Calculations on a 2D sheet of BiSbTe$_3$ with DFT-r2SCAN yield a theoretical VBM–CBM gap of 0.99 eV.
With DFT-r2SCAN, we obtain for CoIr3Ni2Si3 (space group P3m1) a theoretical VBM–CBM gap of 0.00 eV.
Calculations on merenskyite (PdTe$_2$) with vdW-DF2 yield a theoretical VBM–CBM gap of 0.00 eV. Experiment gives PdTe2 (P-3m1) a band gap of 0 eV (a metal, no gap).
With optB86b-vdW, we obtain for Cs2LiInBr6 (space group P4/mmm) (P4/mmm order with 33% unlike pairs) a theoretical VBM–CBM gap of 0.26 eV.
With DFT-PBE, we obtain for GaScO$_3$ (space group R3c) a theoretical VBM–CBM gap of 3.57 eV.
With DFT-PBE, we obtain for Ni$_2$GeSi (space group P2$_1$/m) (+2.4% axial strain in the [100] direction) a theoretical VBM–CBM gap of 0.00 eV.
With DFT-HSE06, we obtain for SnTiS$_4$ (space group P3m1) a theoretical VBM–CBM gap of 1.20 eV.
Calculations on Ga2AlP3 (space group P-3m1) with DFT-r2SCAN yield a theoretical VBM–CBM gap of 0.00 eV.
With DFT-HSE06, we obtain for Ba2SnTiO6 (space group P4/mmm) (at 4 GPa) a theoretical VBM–CBM gap of 3.20 eV.
Calculations on SnGeO4 (space group Cmmm) (+1.5% uniaxial strain along [001]) with HSEsol yield a theoretical VBM–CBM gap of 2.63 eV.
Calculations on AlIn$_3$P$_4$ (space group P3m1) with DFT-r2SCAN yield a theoretical VBM–CBM gap of 1.63 eV. Measurements on AlIn3P4 (alloy, P63mc) find a band gap of 2.05 eV (nanostructure, 300 K, cathodoluminescence).
Calculations on ZnCd$_3$S$_4$ (space group P$\bar{4}$3m) (under biaxial strain of -0.5% in the (001) plane) with HSE06@PBE yield a theoretical VBM–CBM gap of 2.32 eV.
With revPBE, we obtain for In$_3$CuCo (space group P3m1) (under biaxial strain of +1% in the (11$\bar{2}$0) plane) a theoretical VBM–CBM gap of 0.00 eV.
With DFT-PBEsol, we obtain for MoGeSi (space group Cmcm) (under biaxial strain of +1% in the (010) plane) a theoretical VBM–CBM gap of 0.00 eV.
Calculations on Ga$_4$NP$_3$ (space group R3m) with HSE03 yield a theoretical VBM–CBM gap of 0.00 eV.
Calculations on delta-WN (under biaxial strain of -0.5% in the (11$\bar{2}$0) plane) with DFT-PBE yield a theoretical VBM–CBM gap of 0.00 eV.
With DFT (LDA), we obtain for Nb$_3$TaAs$_2$P$_2$ (space group Cm) ((010) plane strained biaxially by +2.25%, remaining dimensions unchanged) a theoretical VBM–CBM gap of 0.00 eV.
With PBE0, we obtain for Cd$_2$Mg$_2$TeSe$_3$ (space group R3m) a theoretical VBM–CBM gap of 2.48 eV.
With r2SCAN+rVV10, we obtain for a sheet of MnNiCl4 (on the lattice of CdNiCl4) a theoretical VBM–CBM gap of 1.72 eV.
Calculations on LaSb$_3$O$_8$ (space group Cm) with DFT (LDA) yield a theoretical VBM–CBM gap of 1.31 eV.
Calculations on LuYO3 (space group P3m1) (+1% uniaxial strain along [11-20]) with AM05 yield a theoretical VBM–CBM gap of 4.36 eV.
With DFT-HSE06, we obtain for rhombohedral TiBaO$_3$ a theoretical VBM–CBM gap of 3.69 eV. As measured, TiBaO3 (perovskite, P4mm) has a band gap of 3.3 eV (approximate).
With DFT-HSE06, we obtain for ZrTiPb$_2$O$_6$ (space group P4/mmm) a theoretical VBM–CBM gap of 3.56 eV.
With HSE06@PBE, we obtain for Zr$_3$HfO$_8$ (space group P$\bar{4}$m2) (+3.6% axial strain in the [001] direction) a theoretical VBM–CBM gap of 6.25 eV.
With vdW-DF-cx, we obtain for B20 RuSi a theoretical VBM–CBM gap of 0.22 eV. In the lab, it shows a band gap of 0.31 eV (activated resistivity).
Calculations on Ga2B2N3As (space group Pmm2) (at 3 GPa) with HSE06@PBE yield a theoretical VBM–CBM gap of 1.28 eV.
With HSEsol, we obtain for WSnS$_2$Se$_2$ (space group P3m1) a theoretical VBM–CBM gap of 0.00 eV.
With HSE06@PBE, we obtain for SnPbCs$_2$I$_6$ (space group P4/m) (pressurized to 2 GPa) a theoretical VBM–CBM gap of 0.58 eV. When CsPb0.5Sn0.5I3 (alloy, Pnma) is measured, the band gap is 1.34 eV (film, optical absorption).
With DFT-PBEsol, we obtain for FeB$_2$ (space group P6/mmm) a theoretical VBM–CBM gap of 0.00 eV.
With DFT-PBEsol, we obtain for GaIn$_2$NAs$_2$ (space group Cm) a theoretical VBM–CBM gap of 0.00 eV.
With WC, we obtain for AlIn$_2$P$_2$Sb (space group Imm2) ((001) plane strained biaxially by -3%, remaining dimensions unchanged) a theoretical VBM–CBM gap of 0.49 eV.
With HSE06@PBE, we obtain for wurtzite ZnTe a theoretical VBM–CBM gap of 2.26 eV. In the lab, ZnTe (P63mc) shows a band gap of 2.3 eV (nanostructure, micro-photoluminescence of single nanowires at room temperature).